crystal & space group & system & theory & result & experiment \\
\hline
monoclinic ordered LiBa$_{0.5}$Sr$_{0.25}$Ca$_{0.25}$P & C2/m & [100] axis strained uniaxially by +1.5% & LDA & theoretical direct band gap 0.891 eV & - \\
orthorhombic NbSrNO$_2$ & Ima2 & P = 5 GPa & PBEsol & theoretical direct band gap 1.211 eV & NbSrNO2 (alloy, I4/mcm) at ambient pressure: band gap 1.9 eV (optical absorption edge) \\
Cu3Al3SiSe8 & P-4 & - & HSE06 & theoretical direct band gap 2.625 eV & - \\
monoclinic CZSiS & Pc & -4.5% biaxial strain in (001), no Poisson relaxation & r2SCAN & theoretical direct band gap 2.265 eV & unstrained Cu2ZnSiS4 (wurtz-stannite, Pmn21): smallest direct gap 3.39 eV (single crystal, E perpendicular to c, extrapolated to 0 K, piezoreflectance) \\
orthorhombic tungstic oxide & Pbcn & (001) in-plane biaxial strain of -2% & HSE06 & theoretical direct band gap 2.748 eV; orientationally averaged effective hole mass (harmonic average) 1.558 m₀ & unstrained WO3 (P21/c): smallest direct gap 3.5 eV (direct optical gap, photoelectrochemical) \\
triclinic C$_{17}$H$_{15}$NO$_4$ & P1 & - & DSH & theoretical direct band gap 5.106 eV & - \\
SrCaTi4O10 & P1 & on the lattice of SrCaGe4O10 & HSE06 & theoretical direct band gap 4.631 eV & - \\
rhombohedral SbN$_9$ & R-3 & P = 2 GPa & evGW0@r²SCAN & theoretical direct band gap 4.793 eV; median ħω of optical transitions 7.971 eV & - \\
monoclinic RhGeS & P2$_1$/c & in the unit cell of RhSnS & HSE06 & theoretical direct band gap 0.499 eV; median ħω of optical transitions 2.091 eV & - \\
orthorhombic ordered Cd$_{0.75}$Hg$_{0.25}$Se & Pmm2 & - & mTASK & theoretical direct band gap 1.415 eV & - \\
monoclinic ordered Rb$_{0.5}$Li$_{0.5}$AgSe & C2/m & - & HSE06 & theoretical direct band gap 3.162 eV; orientationally averaged effective hole mass (harmonic average) 0.775 m₀ & - \\
monoclinic ordered Zn$_{0.375}$Hg$_{0.625}$S & Pm & in the unit cell of Zn$_3$Cd$_5$S$_8$ & revPBE0 & theoretical direct band gap 1.964 eV & - \\
tetragonal BiSF & P4/nmm & in the unit cell of YSF & HSE06 & theoretical direct band gap 2.142 eV; Voigt–Reuss–Hill shear modulus 57.83 GPa; VRH-averaged elastic modulus E 154.4 GPa; stiffness matrix element C11 225.9 GPa; stiffness matrix element C12 122.2 GPa; stiffness matrix element C13 117.3 GPa & - \\
alpha-Al$_4$SiC$_4$ & - & [0001] axis strained uniaxially by -1% & r²SCANh & theoretical direct band gap 2.744 eV & unstrained Al4SiC4 (hexagonal wurtzite-type Al4SiC4, P63mc): smallest direct gap 3.2 eV (phase modulated spectroscopic ellipsometry) \\
BAl2N2As & P3m1 & - & HSE12s & theoretical direct band gap 1.406 eV; orientationally averaged effective hole mass (harmonic average) 0.312 m₀ & - \\
orthorhombic Cs$_2$ZnSi & Cmcm & -1% biaxial strain in the (001) plane & LDA & theoretical direct band gap 0.612 eV & - \\
monoclinic SiAsS$_3$ & C2/m & - & GW (G₀W₀@PBE) & theoretical direct band gap 2.517 eV; median ħω of optical transitions 5.072 eV & - \\
tetragonal TaCrSr$_2$O$_6$ & P4/mbm & (100)-layered antiferromagnetic order & HSE06 & theoretical direct band gap 2.689 eV; largest atomic spin magnetic moment 2.786 μ_B & - \\
orthorhombic ZnMg$_3$CsSbAs$_2$ & Pmm2 & - & HSE06 & theoretical direct band gap 1.354 eV; orientationally averaged effective hole mass (harmonic average) 0.355 m₀ & - \\
monoclinic C$_4$H$_8$N$_2$S$_3$ & P2$_1$ & P = 3 GPa & r²SCAN+D4 & theoretical direct band gap 1.626 eV & - \\
orthorhombic ordered In$_{0.5}$Ga$_{0.5}$P$_{0.5}$As$_{0.5}$ & Pmm2 & - & HSE06 & theoretical direct band gap 1.132 eV & - \\
8H-zinc(II) sulfide & - & (11-20) in-plane biaxial strain of +1.2% & HSE06 & theoretical direct band gap 3.178 eV; strain energy per atom 2.050 meV per atom; ⟨σ$_∥$⟩ (tension positive) 1.553 GPa & unstrained ZnS (8H, P63mc): band gap 3.83 eV \\
Y2ZnSnO6 & C2/m & - & r²SCANh & theoretical direct band gap 4.292 eV & - \\
brookite (titania) & - & [100] axis strained uniaxially by +1.5% & HSE06 & theoretical direct band gap 3.763 eV & unstrained TiO2 (brookite, Pbca): band gap 3.2 eV \\